First-principles data

compound, symmetry, case, measured, functional, volume [Å³/atom]
MoP2, Cmc21, +2% biaxial strain in the (100) plane, -, PET-MAD-S 1.6 (machine-learned potential), 15
tantalum nitride (TaN), No. 189, -, volume = 11.34 Å³/atom (diffraction), LDA, 11
BaGa intermetallic, No. 166, -, -, LDA, 36
Ta₄Mo intermetallic, No. 166, +2.25% uniaxial strain along [11-20], -, GGA-PBEsol, 17
ZnCd3Se4, Amm2, -, -, HSE, 29
As1 Bi1 Ge2 Te5, No. 8, -, -, HSE, 32
LiNi7, Fm-3m, -, -, AM05, 10
Hg1 Li2 Se2 Si1 Te2, No. 42, -, -, r²SCAN, 27